Computed values

In the lab, LiAlSiO4 (Pna21) shows a volume of 11.54 Å³/atom (diffraction). Within DFT (PBEsol), tetragonal LiAlSiO4 [I-4] is found to have a cell volume per atom of 11.6 Å³/atom.
As measured, K2GeAs2 (Ibam) has a volume of 30.58 Å³/atom (diffraction). Within DFT (PBEsol), K2GeAs2 [Ibam] is found to have a cell volume per atom of 30.2 Å³/atom.
Within BEEF-vdW, tetragonal Hf3SnO8 [I-42m] is found to have a cell volume per atom of 11.5 Å³/atom.
trigonal Pt2AgB [P-3m1] was studied in DFT (LDA), where its cell volume per atom equals 13.8 Å³/atom.
rhombohedral Sr2AgO2Br [R-3m] was studied in DFT (r2SCAN), where its cell volume per atom equals 23.3 Å³/atom.
Within SCAN+rVV10, tetragonal Li2InGaSe4 [I-4] (at 6 GPa) is found to have a cell volume per atom of 21.6 Å³/atom.
Within PET-OMAD-S (machine-learned potential), TiSi4TaC6 [P3m1] (+1.2% biaxial strain in the (10-10) plane) is found to have a cell volume per atom of 11.6 Å³/atom.
Within DFT (LDA), Sc2InTe [R3m] is found to have a cell volume per atom of 23.8 Å³/atom.
Within DFT (LDA), rhombohedral ordered Mg0.75Cd0.25O [R-3m] is found to have a cell volume per atom of 10.0 Å³/atom.
Within PET-OMat-S (machine-learned potential), trigonal AlBN2 [P3m1] (at 2.5 GPa) is found to have a cell volume per atom of 8.3 Å³/atom.
tetragonal Y2Zn [I4/mcm] was studied in DFT (r2SCAN), where its cell volume per atom equals 27.1 Å³/atom.
Within DFT (r2SCAN), SrCa2P2 [P-3m1] is found to have a cell volume per atom of 28.7 Å³/atom.
monoclinic PtNiSe4 [P2/m] was studied in r²SCAN+D3(BJ), where its cell volume per atom equals 19.3 Å³/atom.
Experiment gives unstrained GaTe (C2/m) a volume of 29.94 Å³/atom (diffraction). Within DFT (LDA), NaCl-type GaTe (-1% uniaxial strain along [111]) is found to have a cell volume per atom of 24.2 Å³/atom.
Within DFT (r2SCAN), tetragonal K5AuO2Se [P4/mmm] is found to have a cell volume per atom of 28.2 Å³/atom.
Within optPBE-vdW, monoclinic Sc5InN6 [P2/m] is found to have a cell volume per atom of 11.8 Å³/atom.